Simulation summary

According to DFT-PBEsol, La4Pd2Zn2BC [I4/mmm] (+1.2% uniaxial strain along [100]) (remark: without LO-TO splitting) has a highest phonon wavenumber at q = 0 (without LO–TO splitting) of 806 cm⁻¹. At the DFT-PBEsol level, B2 GaCo [Pm3̄m] shows an atomic volume of 11.6 Å^3/atom. Measurements on it find a volume of 11.92 Å³/atom (diffraction). According to DFT-r2SCAN, Rh₃Nb₂V [P4/mmm] has a mass density of 10.15 g/cm^3, an avg. NN distance r_NN of 2.684 angstrom, a cell parameter a of 2.813 angstrom, a c lattice constant of 11.28 angstrom and a ⟨d⟩ from the V site to its 12 NNs of 2.664 angstrom. At the PET-OMat-S (machine-learned potential) level, InCdWF₆ [P312] (remark: doubtful: it relaxed to a cell whose proportions differ from the given one's by over 8%; without LO-TO splitting) shows a highest phonon wavenumber at q = 0 (without LO–TO splitting) of 648 cm⁻¹. According to DFT-r2SCAN, SnHg₂SiAs₄ [I4̄] has an atomic volume of 26.3 Å^3/atom. At the MACE-MPA-0+D3(BJ) (machine-learned potential) level, PtRb₂ [Fm3̄m] shows an arithmetic mean of the Voigt and Reuss shear moduli of 4.60 GPa, a Young's modulus E in the Hill approximation of 12.06 GPa, an elastic modulus C11 of 20.87 GPa, an elastic modulus C12 of 5.51 GPa, an elastic modulus C44 of 3.22 GPa and a polycrystalline Poisson's ratio ν (Hill average) of 0.311. At the DFT-PBEsol level, CuPdHfSi₂ [I4̄m2] shows an elastic modulus C33 of 281.3 GPa, an elastic modulus C44 of 82.57 GPa, a polycrystalline Poisson's ratio ν (Hill average) of 0.323, a longitudinal sound velocity v_l (polycrystalline) of 5.384 km/s, a polycrystalline shear wave velocity of 2.751 km/s and a Debye temperature from elastic wave velocities of 375.4 K. According to DFT-HSE06, MnV₃Ti₂ [R3̄m] has a D(E) averaged from about 0.2 eV below to about 0.2 eV above E_F of 0.831 states/eV per atom. At the SevenNet-0 (machine-learned potential) level, AuIrTa [Imm2] (remark: doubtful: it relaxed to a cell whose proportions differ from the given one's by over 8%) shows an E_form of -0.34 eV/atom. According to HSEsol, RhRuZrZn [F4̄3m] has an elastic modulus C44 of 91.52 GPa, a polycrystalline Poisson's ratio ν (Hill average) of 0.319, a longitudinal sound velocity v_l (polycrystalline) of 5.609 km/s, a polycrystalline shear wave velocity of 2.894 km/s and a Debye temperature from elastic wave velocities of 391.9 K. According to DFT-r2SCAN, ZnNaRb₂F₆ [I4/mmm] (with the lattice vectors of K₂NaZnF₆) (remark: doubtful: the average over energy may be far from the value at the Fermi level itself, and can even change the other way) has a D(E) averaged from about 0.2 eV below to about 0.2 eV above E_F of 0.842 states/eV per atom. At the MS0 level, GaRh₆Hf [P4/mmm] shows a D(E) averaged from about 0.2 eV below to about 0.2 eV above E_F of 0.681 states/eV per atom. At the DFT-HSE06 level, Al₂GaZnIn [I4mm] shows a D(E) averaged from about 0.2 eV below to about 0.2 eV above E_F of 0.300 states/eV per atom. According to DFT-HSE06, Ca₃BaGe₈ [R32] has an E_form of -0.40 eV/atom. According to rVV10, NbTe₂IBr [P1̄] has a softest optical mode frequency at q = 0 (negative if unstable) of 51.02 cm⁻¹. At the LDA+U level, VS2 [P42/mnm] shows a D(E) averaged from about 0.2 eV below to about 0.2 eV above E_F of 0.789 states/eV per atom. At the optB86b-vdW level, ScGeSbTe4 [R3m] (-1.5% biaxial strain in the (0001) plane) shows a D(E) averaged from about 0.2 eV below to about 0.2 eV above E_F of 0.133 states/eV per atom. At the r²SCAN+SOC level, Mg₄BaGe₂Si [P4/mmm] shows a D(E) averaged from about 0.2 eV below to about 0.2 eV above E_F of 0.120 states/eV per atom. According to DFT (LDA), MoZr₂C [P6̄m2] has a D(E) averaged from about 0.2 eV below to about 0.2 eV above E_F of 1.038 states/eV per atom. According to PBEsol+D3, KHS [P2₁/m] (under biaxial strain of +2.4% in the (001) plane, other dimensions fixed) has a strain energy of 2.685 meV/atom and a mean in-plane stress (negative in compression) of 0.872 GPa. According to r²SCAN-L, AuGaO2 [R-3m] (at 10 GPa) has a calculated lowest direct bandgap of 1.953 eV. At the DFT-PBEsol level, W₂NbTaB₂ [Pm] shows a D(E) averaged from about 0.4 eV below to about 0.4 eV above E_F of 0.407 states/eV per atom and a maximum zone-centre phonon frequency ω_max of the modelled cell of 743.5 cm⁻¹. At the DFT-HSE06 level, AuRb₂Br₃Cl [Amm2] shows an E_form of -1.23 eV/atom. According to DFT-r2SCAN, YSc3S8 [P1] (remark: without LO-TO splitting) has a highest phonon wavenumber at q = 0 (without LO–TO splitting) of 526 cm⁻¹.